First-principles data

InScO3 [P3m1], -1.2% biaxial strain in the (11-20) plane / r2SCAN meta-GGA / cell parameter a: 3.363 Å / length of lattice vector c: 5.892 Å / mass density: 5.908 g/cm³ / mean nearest-neighbour (NN) spacing: 2.112 Å / minimum distance from O to its nearest neighbors: 2.001 Å / maximum first-shell O–neighbour separation r_max: 2.900 Å
tellurium-I, +1.6% axial strain along [11-20] at fixed cross-section / PBE+D3(BJ) (remark: without LO-TO splitting) / ω_max(Γ): 128 cm-1 [experimental value: unstrained Te (P3221): highest zone-centre phonon 142 cm⁻¹ (Raman)]
ordered Ge0.875Sn0.125 [Amm2, #38] / GFN1-xTB (tight binding) / V/N: 25.2 A^3/atom
ordered Hf0.5Ti0.5VO4 [P2, #3], +1.6% (001) biaxial strain / GGA-PBE / V/N: 12.1 A^3/atom
ordered In0.25Ga0.75Se0.5S0.5 [P3m1, #156] / PET-OMAD-S+D3(BJ) (machine-learned potential) (remark: without LO-TO splitting) / ω_max(Γ): 328 cm-1
ordered Si0.375Ge0.625 [P-43m, #215] / GFN1-xTB (tight binding) (remark: without LO-TO splitting) / ω_max(Γ): 327 cm-1
S4Se4Sn3Ti [C2/m, #12] / SevenNet-l3i5 (machine-learned potential) / ΔH_f: -0.55 eV atom⁻¹
MoN2Zr [P-6m2, #187], under 5 GPa / GGA-PBEsol / V/N: 10.5 A^3/atom
ordered InGa0.5Al0.5Se3 [R3, #146] / PBE+D3(BJ) (remark: doubtful) / density of states N(E) averaged over approximately E_F ± 0.2 eV: 0.015 states/eV per atom
ordered MoS1.75Se0.25 [Cm, #8], +0.8% (100) biaxial strain / r²SCAN+D3(BJ) / maximum first-shell Se–neighbour separation r_max: 2.526 Å / out-of-plane strain ε_⊥ for the (100) orientation: -0.299 %
ordered HgS0.5Se0.5 [P3m1, #156], -3% (0001) biaxial strain / GGA-PBE / energy difference ΔE with respect to the unstrained lattice: 13.14 meV/atom / average in-plane stress (σ_xx + σ_yy)/2 (tensile > 0): -2.414 GPa
ordered NaBiSe1.5S0.5 [Imm2, #44] / DFT-LDA / cell parameter a: 5.728 Å / cell length b: 5.780 Å / length of lattice vector c: 11.78 Å / mass density: 6.242 g/cm³ / mean nearest-neighbour (NN) spacing: 2.842 Å
H2MnO2 [C2/m, #12] / rev-vdW-DF2 / minimum distance from H to its nearest neighbors: 0.980 Å / maximum first-shell H–neighbour separation r_max: 0.980 Å
AgCl6InRb2 double perovskite, -0.5% (001) biaxial strain / HSE06@PBE / theoretical min. direct gap: 2.309 eV
AsFeMoP [P3m1, #156] / GGA-PBEsol / cell parameter a: 3.296 Å / length of lattice vector c: 5.813 Å / mass density: 7.825 g/cm³ / mean nearest-neighbour (NN) spacing: 2.319 Å
Fe2Y [Fd-3m, #227], using the ZrFe2 cell parameters / GGA-PBEsol / density of states N(E) averaged over approximately E_F ± 0.2 eV: 0.771 states/eV per atom / spin polarisation near the Fermi level: 1.21 % / maximum atom-resolved spin moment: 1.491 Bohr magnetons [experimental value: unstrained Fe2Y (MgCu2 type, Fd-3m): ordered moment 1.77 μB (for Fe)]
Ba2ZrTiO6 [Fm-3m] / RPBE / harmonic average of the effective mass of holes over crystal directions: 1.245 m₀
tetragonal strontium acetylide [I4/mmm, #139] / CHGNet 0.3.0 (machine-learned potential) / V/N: 19.2 A^3/atom [experimental value: volume 19.09 Å³/atom (diffraction)]
Sn3N4 [P31c], -1.2% uniaxial strain along [1-100] / GGA-PBEsol / cell parameter a: 9.034 Å / length of lattice vector c: 6.612 Å / mass density: 5.809 g/cm³ / mean nearest-neighbour (NN) spacing: 2.028 Å / minimum distance from Sn to its nearest neighbors: 2.021 Å / maximum first-shell Sn–neighbour separation r_max: 2.061 Å [experimental value: unstrained Sn3N4 (γ, spinel, Fd-3m): density 7.42 g/cm³]
cobalt monotelluride [P63/mmc, #194], using the CrTe cell parameters / GGA-PBEsol / density of states N(E) averaged over approximately E_F ± 0.2 eV: 1.183 states/eV per atom / mean Fermi speed: 2.565 10⁵ m/s / spin polarisation near the Fermi level: -37.98 % / maximum atom-resolved spin moment: 0.828 Bohr magnetons
Ge3Sc2Te6 [R3m, #160], +1% (0001) biaxial strain / rev-vdW-DF2 / cell parameter a: 4.128 Å / length of lattice vector c: 64.24 Å / mass density: 5.640 g/cm³ / mean nearest-neighbour (NN) spacing: 2.847 Å / minimum distance from Ge to its nearest neighbors: 2.793 Å / maximum first-shell Ge–neighbour separation r_max: 2.813 Å
Co4O9V2 [P-3c1, #165] / r2SCAN meta-GGA / maximum atom-resolved spin moment: 2.650 Bohr magnetons
scheelite-type lead tungsten oxide [I41/a, #88] / GGA-PBEsol / V/N: 14.8 A^3/atom [experimental value: volume 15.04 Å³/atom (290 K, diffraction)]
Janus SSeSn, -0.5% (0001) biaxial strain / PBE+D3(BJ) (remark: doubtful) / harmonic average of the effective mass of holes over crystal directions: 0.630 m₀